We ran r²SCAN on HfTaMoIr (F-43m) and found that its V/N is 16.8 A^3/atom.
We ran r²SCAN on NaH4F5 (I41/a) and found that its V/N is 10.2 A^3/atom.
We ran r²SCAN on the Zr-Bi compound Zr₃Bi (P4/mmm, No. 123) and found that its V/N is 23.0 A^3/atom.
We ran r²SCAN on the Ta-Nb-Ru compound Ta₆NbRu₃ (P2₁/m, No. 11) and found that its V/N is 16.5 A^3/atom.
When the Sc-Ru-In compound Sc₂Ru₂In (Immm, No. 71) is calculated with r²SCAN, the V/N is 18.8 A^3/atom.
We ran r²SCAN on Sc2ZrN3 (P-3m1) and found that its V/N is 11.6 A^3/atom.
We ran r²SCAN on the Ca-Y-Pd-Zn compound CaYPdZn (Amm2, No. 38) and found that its V/N is 23.7 A^3/atom.
We ran r²SCAN on RbFrSO₄ (P3m1, No. 156) and found that its V/N is 20.1 A^3/atom.
In experiments on Na2USiO6 (I41/acd), the volume is 13.52 Å³/atom (diffraction). When Na2USiO6 (P42/m) is calculated with r²SCAN, the V/N is 13.4 A^3/atom.
We ran r²SCAN on LaYRu2Zn (Imm2) and found that its V/N is 20.6 A^3/atom.
We ran r2SCAN+rVV10 on Ni₂TaTeSe₂ (P2₁/m, No. 11) and found that its V/N is 21.0 A^3/atom.
We ran r²SCAN on the Ca-Pt-Au-Ga compound Ca₂Pt₄AuGa₃ (P4̄m2, No. 115) and found that its V/N is 18.9 A^3/atom.
When NdPS (Pnma, No. 62) is calculated with r²SCAN, the V/N is 22.1 A^3/atom.
We ran r²SCAN on Ni₂GdGeSi (I4mm, No. 107) and found that its V/N is 15.5 A^3/atom.
We ran r²SCAN on the Hf-Pd-Ag compound Hf₈Pd₃Ag (P4/mmm, No. 123) and found that its V/N is 19.6 A^3/atom.
When the Sc-Mg-Pt-Ga compound ScMgPtGa (F4̄3m, No. 216) is calculated with r²SCAN, the V/N is 17.2 A^3/atom.
When ScZr5 (Cm) is calculated with r²SCAN, the V/N is 23.5 A^3/atom.
We ran r²SCAN on Li2La2Rh4B (I4/mmm) and found that its V/N is 16.6 A^3/atom.
When Li₂Ba₂PuO₆ (lithium barium plutonium oxide) (R3̄m, No. 166) is calculated with r2SCAN+U, the V/N is 14.7 A^3/atom.
When Co4Ni3 (Immm) is calculated with r²SCAN, the V/N is 10.6 A^3/atom.
When KBaTiF6 (C2/c) is calculated with r2SCAN+U, the V/N is 18.3 A^3/atom.
We ran r²SCAN on the Y-Fe-Ga compound YFe₂Ga₃ (Cmcm, No. 63) and found that its V/N is 16.7 A^3/atom.
When Co3Zn2Ge (C2/m) is calculated with r²SCAN, the V/N is 11.6 A^3/atom.
We ran r²SCAN on the Sr-Zn-In-Sn compound SrZn₂InSn (I4mm, No. 107) and found that its V/N is 24.3 A^3/atom.
We ran r²SCAN on BaCaO₂H₂Cl₂ (P3m1, No. 156) and found that its V/N is 18.8 A^3/atom.
We ran r²SCAN on K₃Mg₂US₆ (potassium magnesium uranium sulfide) (C2/m, No. 12) and found that its V/N is 23.9 A^3/atom.
When ordered La₃In₀.₈Al₀.₂ (P4/mmm, No. 123) is calculated with r²SCAN, the V/N is 32.4 A^3/atom.
When the Ni-Rh-Pt compound Ni₂RhPt₉ (P4/mmm, No. 123) is calculated with r²SCAN, the V/N is 14.5 A^3/atom.
Experimentally, KCuZrF7 (Cmcm) has a volume of 13.39 Å³/atom (diffraction). We ran r²SCAN on KCuZrF7 (Cmcm) and found that its V/N is 13.3 A^3/atom.
We ran r²SCAN on the Rh-Ir-Pt compound RhIrPt (I4mm, No. 107) and found that its V/N is 14.4 A^3/atom.
When Ti₄C₂BiSb (P6̄m2, No. 187) is calculated with r²SCAN, the V/N is 15.4 A^3/atom.
We ran r2SCAN+rVV10 on PuO₅N (Imm2, No. 44) and found that its V/N is 14.0 A^3/atom.